First-principles data

crystal & symmetry & case & experiment & method & result \\
\hline
AgIr$_2$O$_6$ & P-31m, no. 162 & neutral O vacancy & - & DFT-r2SCAN & change in total cell magnetization due to one vacancy 2.19 μB \\
high-pressure clinoenstatite (MgSiO3) & C2/c & - & MgSiO3 (Pbca): volume 10.41 Å³/atom (diffraction) & r2SCAN+U & mean atomic volume 10.1 A^3/atom \\
Bi$_3$La$_4$Se & P2/c, no. 13 & - & - & r2SCAN+rVV10 & shear modulus of elasticity 32 GPa; Young modulus 82 GPa \\
AuNi$_3$Si$_6$ & R-3m, no. 166 & - & - & DFT-r2SCAN & net spin moment 0.00 μB/atom \\
Ag$_2$BaSnTe$_4$(010) slab & I222, no. 23 & - & - & DFT-r2SCAN & E$_{vac}$ − E$_{VBM}$ 5.26 eV \\
KPd2Sb & Pnma & (011) surface & - & DFT-r2SCAN & r²SCAN adsorption energy of H -0.63 eV; E$_{ads}$ of CO (r2SCAN) -1.78 eV; E$_{ads}$(H) − E$_{ads}$(CO) (r²SCAN) 1.15 eV \\
Ga$_3$O$_7$SrY & Cmm2, no. 35 & - & - & DFT-HSE06 & calculated smallest direct band-gap energy E$_g$,dir 4.96 eV; bandgap calculated with spin–orbit coupling (SOC) 4.95 eV \\
X2 phase O$_5$SiY$_2$ & - & Bi-on-Si substitution & - & r2SCAN, against HSE06's band edges & acceptor ionisation energy (E$_A$ − E$_V$) 2.82 eV; deepest defect transition level, from the nearer of the VBM and CBM 2.82 eV; photon energy ħω_max at the maximum of the defect emission band 2.48 eV; classical barrier for nonradiative carrier capture 1.27 eV \\